Simulation summary

With HSE, we obtain for Ba₂MnO₃ in C2/c a highest magnetic moment on any atom of 3.87 Bohr magnetons, a net magnetization of 0.00 T and a FM stabilisation energy against the most favourable competing order of -88 meV per magnetic atom.

With r²SCAN, we obtain for CrFeO₃ in R3̄ a magnetization M of 0.40 μB per atom.

With HSE, we obtain for O₉Sr₂V₃ in Cc a heat of formation of -2.82 eV/atom.

Calculations on the (11-20) surface of HfRuP in P-62m with r²SCAN yield a surface energy per unit area of 2.10 J m-2.

With r2SCANh, we obtain for BaOSZn in Cmcm a heat of formation of -2.08 eV/atom.

With r²SCAN, we obtain for Ag2HgSiTe4 in I-4 an incompressibility of 44 GPa.

Calculations on Ti2TaSn in Fm-3m with r²SCAN yield a magnetization M of 0.00 μB per atom.

With the RPA on the spins' coupling (on r2SCAN+U's orbitals), we obtain for F₁₆Mn₇ in R3̄ an E_AFM − EFM (RPA) of -6 meV per magnetic atom.

With HSE, we obtain for Ag₂CdS₄Si in Pc a calculated Eg^dir of 2.63 eV. When Ag2CdS4Si (Pmn21) is measured, the band gap is 2.56 eV (powder, diffuse reflectance).

Calculations on MoN₂Zr in Pnma with r2SCAN+DMFT at 600 K, paramagnetic yield a m*/m_band (DMFT) of 1.06, a coefficient of the T-linear electronic heat capacity per formula unit in DMFT of 2.6 mJ/(mol K²), a DMFT instantaneous local magnetic moment of 1.674 Bohr magnetons, a DMFT local moment m_loc on long timescales of 0.08 Bohr magnetons and a charge gap of the paramagnetic DMFT solution of 0.0 eV.

With r²SCAN, we obtain for GeSeS in I212121 a mass density of 3.87 g/cm3, an energy above the lowest-energy combination of other phases of 10 meV per atom and a cohesive energy per atom of 3.46 eV/atom. As measured, GeSeS (α) has a density of 4 g/cm³.

Calculations on LiO₃Ta in R3̄c with r2SCAN+U yield an incompressibility of 165 GPa. In the lab, LiO3Ta (trigonal, R3c) shows a bulk modulus of 126.36 GPa (298 K, Hill average of measured adiabatic single-crystal elastic constants).

With HSE06, with r2SCAN's spin-orbit correction, we obtain for Ag₂CdGeSe₂Te₂ in C2 a calculated band gap Eg in the photovoltaic cell of 0.69 eV.

Calculations on O₄Ti₂V in C2/m with r2SCAN+U yield a volume per atom of 11.2 A^3/atom.

Calculations on FeGaMnO₄ in Imma with HSE yield a calculated Eg^dir of 2.27 eV, a mass density of 5.32 g/cm3 and an energy above the lowest-energy combination of other phases of 10 meV per atom.

With r²SCAN, we obtain for Mn2Ir in Cmcm an incompressibility of 157 GPa.